DFT results

Within GGA-PBEsol, the (100) face of CeRuPO (P4/nmm, #129) (7.9 Å thick) is found to have a calculated band gap of 0.00 eV. In experiments on bulk CeRuPO (ZrCuSiAs type, P4/nmm), the band gap is 0 eV (a metal, no gap).

Within LDA (VWN), a two-dimensional structure of r-BN (1L) is found to have a calculated band gap of 4.55 eV. In the lab, BN (R3m) shows an optical gap of 6.15 eV (film, 1 layer, 4 K, deep-UV reflectance contrast).

Within HSEsol, Pb$_2$STe (R-3m, #166) is found to have a calculated band gap of 0.93 eV.

Within PBE+D3(BJ), the (0001) face of quartz-type GeO$_2$ (13.4 Å thick) is found to have a calculated band gap of 3.21 eV. Measurements on bulk GeO2 (hexagonal, quartz type, P3121) find a band gap of 6.6 eV.

Within r²SCAN, the (010) face of Ga$_3$AlN$_3$P (Cm, #8) (5.0 Å thick) is found to have a calculated band gap of 1.71 eV.

The (100) face of ZrHfSe$_4$ (I-4m2, #119) (10.5 Å thick) was studied in GGA-PBE, where its calculated band gap equals 0.51 eV.

Within PBE+D3(BJ), a two-dimensional structure of WMoTe$_4$ (Pmn2$_1$, #31) (3-layer slab) is found to have a calculated band gap of 0.00 eV.

Na6SbBi (P-6m2) was studied in vdW-DF-cx, where its calculated band gap equals 0.15 eV.

The (010) face of Mg$_4$ZnO$_5$ (Immm, #71) (6.3 Å thick) was studied in r²SCAN, where its calculated band gap equals 3.28 eV.

Within GGA-PBEsol, YNi$_2$Pt$_3$ (Cmmm, #65) is found to have a calculated band gap of 0.00 eV.

Within GGA-PBE, the (001) surface of Fe (Fd-3m) (7.7 Å film) is found to have a calculated band gap of 0.00 eV. Experimentally, bulk Fe (Im-3m) has a band gap of 0 eV (a metal, no gap).

Within GGA-PBEsol, Mg$_2$SnSiN$_4$ (Pc, #7) is found to have a calculated band gap of 2.30 eV.